DFT results

crystal; space group; case; functional; average volume per atom [Å³/atom]; measured
trigonal TiO2; P3_121; uniaxial strain ∥ [0001]: +1.5%; PBE; 20.2; unstrained TiO2 (P42/mnm): volume = 10.38 Å³/atom (diffraction)
trigonal Mo4Al2CN; P-3m1; -; SevenNet-l3i5 (machine-learned potential); 13.3; -
rhombohedral BiRuO3; R3c; (0001) in-plane biaxial strain of +1%; MACE-MPA-0 (machine-learned potential); 12.8; -
γ-CuTi-type TiAg; -; (110) in-plane biaxial strain of +1.6%; EAM (force field); 17.8; unstrained TiAg (P4/mmm): volume = 17.17 Å³/atom (diffraction)
hexagonal Tl3Al; P-6m2; -; PET-MAD-S 1.6 (machine-learned potential); 27.3; -
EuPdCdHg; F-43m; -; MACE-MPA-0 (machine-learned potential); 23.6; -
antiperovskite Yb3SnO; -; -; PBE; 21.5; volume = 22.63 Å³/atom (diffraction)
orthorhombic Na2GeO3; Cmc2_1; -; r²SCAN; 13.7; volume = 13.78 Å³/atom (diffraction)
Zr2GeSiO8; I-4; -; PBE; 10.4; -
monoclinic BiSbSeTe2; C2/m; (100) in-plane biaxial strain of +1.6%; rev-vdW-DF2; 32.2; -
LiAlSn2P4; I-4; at 6 GPa; PBE+D3(BJ); 20.8; -
cubic Mg3Co2Ga; Fd-3m; -; PBE; 15.8; -